Calculated properties

Task: estimate the DFT-PBEsol result for the (001) surface of Ti₃CN₂ in I4/mmm (19.1 Å thick).
Answer: mean nearest-neighbour distance 2.088 Å, slab thickness between the outermost nuclei 17.08 Å and separation of the closest pair of atoms 2.005 Å

Task: estimate the DFT-PBEsol result for a neutral vacant B site (VB) (site 3 of 4) in GaAlB₄N₆ in Pm (supercell of 24 atoms).
Answer: net spin magnetisation per cell 1.067 μB and highest spin magnetic moment among all atomic sites 0.288 μB

Experimentally, SiC (phase not stated) has an ionisation energy of 6.5 eV (approximate value).
Q: What does DFT-HSE06 give for a two-dimensional crystal of SiC in P-6m2 (number of layers: 1)?
A: The IP is 5.48 eV.

Experiment gives CdTe (P63mc) a band gap of 1.47 eV (film, UV-Vis absorption).
Task: estimate the SCAN result for wurtzite CdTe in P6₃mc.
Answer: computed minimum direct band gap 1.054 eV

Task: estimate the PET-OMat-S (machine-learned potential) result for PtWTa₂SiGe₃ in Pm.
Answer: bulk modulus 164 GPa

Task: estimate the DFT-PBEsol result for Ga₇AlPt₄ in P-43m (remark: doubtful).
Answer: DOS near EF (about ±0.4 eV) 0.341 states/eV per atom

Task: estimate the DFT-HSE06 result for the (11-20) surface of BiAl₃AsSb in P3m1 (8.6 Å thick).
Answer: IP 5.13 eV

Task: estimate the DFT-r2SCAN result for Al substituting for In in Sc3In2N5 in R-3m (1 in 6).
Answer: substitution energy E_sub -2.29 eV

Q: What does DFT (LDA) give for the (11-20) surface of Ge₅Si₂C in P3m1 (7.5 Å thick) (remark: doubtful: the gap is so narrow that the bands may be crossed or inverted)?
A: The computed minimum direct band gap is 0.275 eV.

Task: estimate the PBE+D3(BJ) result for a two-dimensional crystal of Sb₄SeS₅ in Cm (2 layers thick) (remark: doubtful).
Answer: E_vac − E_CBM 4.88 eV

Q: What does DFT-PBEsol give for a neutral Bi-on-Te antisite (next to 3 Mn) in a sheet of MnBi2Te4 (under +0.8% of biaxial strain in its plane, 28-atom cell) (remark: doubtful)?
A: The electron work function is 4.32 eV.

Task: estimate the TPSS result for W4MoN5 in P-6m2.
Answer: DOS near EF (about ±0.4 eV) 0.551 states/eV per atom